Computed values

Within PBEsol, AlWNb₄ in C2/m is found to have a computed band gap of 0.00 eV. TmCsS₂ in R3̄m was studied in r2SCAN, where its largest spin moment on one atom equals 1.842 μB. CaMgCu2P2 in P-3m1 was studied in PBEsol, where its lowest optical phonon at the zone centre (negative if imaginary) equals 97.75 cm⁻¹. Within r2SCAN, Zn substituting for Cu in Y3Cu4Si4 in C2/m (1 in 12) is found to have a substitution energy of 0.07 eV. A slab cut parallel to the (112̄0) plane of Ni₂TaP₂ (ca. 15 Å thick, in the ordered crystal's own setting, outermost Ni sites occupied by Co) was studied in HSE06, where its density of states within about 0.2 eV of the Fermi level equals 0.269 states/eV per atom, its spin polarisation near the Fermi level equals 5.75 % and its largest spin moment on one atom equals 1.585 μB. Al at the Ga position in Ga₂Ti₆P in P6̄2m (substituted fraction x = 1/6) was studied in r2SCAN, where its density of states within about 0.4 eV of the Fermi level equals 0.864 states/eV per atom. Within r2SCAN, Sc2BiS in R-3m is found to have a density of states within about 0.2 eV of the Fermi level of 0.500 states/eV per atom and a mean Fermi velocity of 4.475 10⁵ m/s. Within optB86b-vdW, ZnSnBi2 in I-42d (remark: doubtful: it includes the strain energy of another functional's geometry) is found to have a formation energy of 0.11 eV per atom. A neutral Ba vacancy (site 1 of 2) in BiFe₂Ba₃O₉ in P3̄m1 (cell size N_atoms = 30) was studied in HSE06, where its density of states within about 0.4 eV of the Fermi level equals 0.163 states/eV per atom, its spin polarisation near the Fermi level equals -7.41 %, its net spin moment of the cell equals 13.92 μB and its largest spin moment on one atom equals 3.470 μB. Within PET-OMat-S+D3(BJ) (machine-learned potential), ScBr₂I in C2/m is found to have a formation energy of -1.88 eV per atom. Within PBEsol, Cr at the Al position in AlN (substituted fraction x = 1/36) is found to have a substitution energy of 3.73 eV. AgF in P6₃/mmc was studied in PET-MAD-S 1.6 (machine-learned potential), where its volume equals 14.3 Å³ per atom. Measurements on AgF (Fm-3m) find a volume of 14.89 Å³/atom (diffraction). A slab cut parallel to the (101̄0) plane of Zn₂Ni₆Ge (ca. 12 Å thick, in the ordered crystal's own setting, outermost Ni sites occupied by Pd) was studied in HSE06, where its density of states within about 0.2 eV of the Fermi level equals 0.445 states/eV per atom. A neutral Fr vacancy in Au₃Rb₂Fr in P4/mmm (cell size N_atoms = 24) was studied in r2SCAN, where its mean outward shift of the defect site's first shell of neighbours equals 0.178 Å and its largest shift of a host atom equals 0.530 Å. Within r2SCAN, Y substituting for La in CaLaCo4Ge4 in P4/mmm (1 in 4) is found to have a lattice constant a of 3.973 Å, a lattice constant c of 10.32 Å, a mean distance from the doped site to its 16 nearest neighbours of 3.195 Å and a change in volume per atom of -1.223 %. Within PBEsol, the (11-20) surface of BaIrNiZn in R3m (6.4 Å film) (remark: doubtful: the cells may differ in a second way, such as a distortion that only some of them made, so their differences needn't come from the stated change) is found to have a work function of 3.41 eV. Ge substituting for Sb in Sc2AsSb in R-3m (1 in 7) was studied in r2SCAN, where its substitution energy equals 0.89 eV. Within HSE06, a neutral Ta vacancy in 6H hexagonal perovskite Ta₂SrBa₃O₉ (cell size N_atoms = 30) (remark: doubtful: the cell, or its vacuum, may be too small for this result) is found to have a computed widest gap near the Fermi level of 2.581 eV, a computed gap between filled and empty levels of 1.074 eV, a net spin moment of the cell of 1 μB and a largest spin moment on one atom of 0.295 μB. The (100) surface of CsAlTe2 in I4/mcm (13.4 Å film) was studied in r2SCAN, where its ionization energy equals 5.39 eV. Within RS-DDH, Sb at the vanadium position in VLuO₄ in C2/c (substituted fraction x = 1/4) is found to have a computed widest gap near the Fermi level of 4.944 eV and a computed gap between filled and empty levels of 4.944 eV. Experiment gives VLuO4 (I41/amd) an optical gap of 3.76 eV (at an unstated temperature, by optical absorption, on a single crystal). the Sr₃SeTe₂ (001) surface in Immm (t_film = 20.6 Å) was studied in SevenNet-l3i5 (machine-learned potential), where its surface energy equals 0.50 J/m². Ta₃Zr₃Si₂Ge in P6̄2m was studied in r²SCAN+SOC, where its volume equals 18.1 Å³ per atom. Within r²SCAN+D3(BJ), a neutral Se vacancy (site 4 of 4) in ZrHf₃S₂Se₆ in P1 (pure-element reservoirs, 36-atom supercell) is found to have a formation energy of 3.54 eV. Sc8Sn3GeN2 in Amm2 was studied in HSE03, where its density of states within about 0.4 eV of the Fermi level equals 0.601 states/eV per atom. Within r²SCAN+SOC, the (010) surface of Ag5SnSe6 in C2/m (17.3 Å film) (remark: doubtful: it includes the strain energy of another functional's geometry) is found to have a surface energy of 0.49 J/m². Within r2SCAN, a neutral Ag-on-Ru antisite in Sn₄AgRu in Fmmm (pure-element reservoirs, 24-atom supercell) is found to have a formation energy of 1.32 eV. Within r²SCAN+SOC, the SnInAg (112̄0) surface in R3m (t_film = 6.7 Å) (remark: doubtful: it includes the strain energy of another functional's geometry) is found to have a surface energy of 0.31 J/m². Within rVV10, Mo at the Ge position in GeBi₄Te₇ in P3̄m1 (substituted fraction x = 1/4) (remark: doubtful: the moment doesn't fit the electron count, so bands are partly filled on this k-mesh) is found to have a net spin moment of the cell of 3.725 μB and a largest spin moment on one atom of 2.466 μB. Within PET-OMAD-S (machine-learned potential), a neutral Ir-on-Rh antisite in Ti2Ir3Rh3 in P-6m2 (24-atom cell, from the pure elements) is found to have a formation energy of -0.09 eV. A neutral S vacancy (site 6 of 6) in a sheet of Sn₃TaS₆Se₂ (cell size N_atoms = 36) was studied in HSE06 (remark: doubtful), where its work function equals 5.21 eV. InIrY₂ in P4/mmm was studied in PBEsol, where its elastic constant C33 equals 85.20 GPa, its elastic constant C44 equals 51.50 GPa, its Poisson's ratio (Hill average) equals 0.352, its longitudinal speed of sound in a polycrystal equals 3.698 km/s, its transverse speed of sound in a polycrystal equals 1.768 km/s and its elastic Debye temperature equals 209.4 K. BiNi₂LaSb in P4/nmm was studied in r2SCAN, where its formation energy equals -0.61 eV per atom.